With HISS, we obtain for the (11-20) facet of In3GaPAs3 in P3m1, no. 156 (4.2-Å-thick slab) a calculated lowest direct band-gap energy E_dir of 2.699 eV.
Calculations on the (0 1 0) facet of BaHOBr in Pnma, no. 62 (6.5-Å-thick slab) with HSEsol+SOC yield a calculated lowest direct band-gap energy E_dir of 5.265 eV.
Calculations on La5PAs4 in Immm with HSE06 (remark: doubtful: the gap is so narrow that the bands may be crossed or inverted) yield a calculated lowest direct band-gap energy E_dir of 0.450 eV.
Calculations on the (11-20) facet of RbLuO2 in P63/mmc, no. 194 (8.5-Å-thick slab) with r2SCAN+D3(BJ) yield a calculated lowest direct band-gap energy E_dir of 2.150 eV.
Calculations on the (0 1 0) facet of Na2ZnPH in P21/m, no. 11 (9.9-Å-thick slab) with r2SCAN+D3(BJ)-ATM yield a calculated lowest direct band-gap energy E_dir of 2.124 eV.
Calculations on CaSnO3 in R-3, no. 148 with HSE06 yield a calculated lowest direct band-gap energy E_dir of 5.144 eV.
With HSE06+D3, we obtain for a freestanding sheet of ScBr2I in C2/m, no. 12 (layer number N = 1) a calculated lowest direct band-gap energy E_dir of 3.901 eV.
With HSE06, we obtain for the (0 1 0) facet of Sc2S3 in C2/c, no. 15 (21.7-Å-thick slab) a calculated lowest direct band-gap energy E_dir of 2.152 eV. In experiments on bulk Sc2S3 (Fddd), the band gap is 2.8 eV.
With r²SCAN, we obtain for the (11-20) facet of Be2Zn3Se5 in R3m, no. 160 (5.8-Å-thick slab) a calculated lowest direct band-gap energy E_dir of 2.663 eV.
With PBE0@PBE, we obtain for 6H-PbI2 a calculated lowest direct band-gap energy E_dir of 3.629 eV. In the lab, PbI2 (P-3m1) shows a band gap of 2.55 eV.
With GGA-PBEsol, we obtain for the (1 0 0) facet of AgIBr2 in C2/m, no. 12 (11.0-Å-thick slab) a calculated lowest direct band-gap energy E_dir of 0.409 eV.
With HSE06, we obtain for the (1 0 0) facet of LuHOSe in P21/m, no. 11 (10.1-Å-thick slab) a calculated lowest direct band-gap energy E_dir of 3.635 eV.
Calculations on a sheet of Pt2SSe2Te in P21 (4 layers) with HSE12+SOC yield a calculated lowest direct band-gap energy E_dir of 1.274 eV.
With GGA-PBEsol, we obtain for the (11-20) facet of CdZn2S2Te in P3m1, no. 156 (6.1-Å-thick slab) a calculated lowest direct band-gap energy E_dir of 1.740 eV.
With r2SCAN+SOC, we obtain for the (11-20) surface of ZnMoN2 in P63mc (4.3 Å film) (remark: doubtful: the gap is so narrow that the bands may be crossed or inverted) a calculated lowest direct band-gap energy E_dir of 0.406 eV.
With PBEsol+D3(BJ), we obtain for the (1 0 0) facet of MgZnO2 in P-4m2, no. 115 (11.3-Å-thick slab) a calculated lowest direct band-gap energy E_dir of 1.814 eV. When MgZnO2 (alloy, P63mc) is measured, the band gap is 4.5 eV (film).